DFT results

With an optimally tuned hybrid with spin-orbit coupling, we obtain for YZn$_3$P$_3$ in P6$_3$/mmc, no. 194 a calculated band-gap energy of 0.76 eV.
With r²SCAN, we obtain for CaCN$_2$ in R$\bar{3}$m, no. 166 a calculated band-gap energy of 4.00 eV.
Calculations on Ge3Si in P-4m2 with HSE yield a calculated band-gap energy of 0.89 eV.
Experiment gives MoSe0.5S1.5 (alloy, P63/mmc) an optical gap of 1.79 eV (1 layer, photoluminescence). Calculations on ordered MoSe$_{0.5}$S$_{1.5}$ in P3m1, no. 156 with HSE yield a calculated band-gap energy of 1.17 eV.
With r2SCAN+rVV10, we obtain for Rh$_3$InSnSe$_2$ in R$\bar{3}$m, no. 166 a calculated band-gap energy of 0.00 eV.
With HSE, we obtain for Mn$_2$VO$_5$ in Pnma, no. 62 a calculated band-gap energy of 1.15 eV.
When Ba2Cu2Cd2S5 (C2/m) is measured, the band gap is 2.21 eV (UV-vis diffuse reflectance). Calculations on Ba$_2$Cu$_2$Cd$_2$S$_5$ in C2/m, no. 12 with DD-r2SCANH with spin-orbit coupling yield a calculated band-gap energy of 1.89 eV.
Calculations on Hf$_5$NiSb$_3$ in P6$_3$/mcm, no. 193 with r2SCAN+rVV10 yield a calculated band-gap energy of 0.00 eV.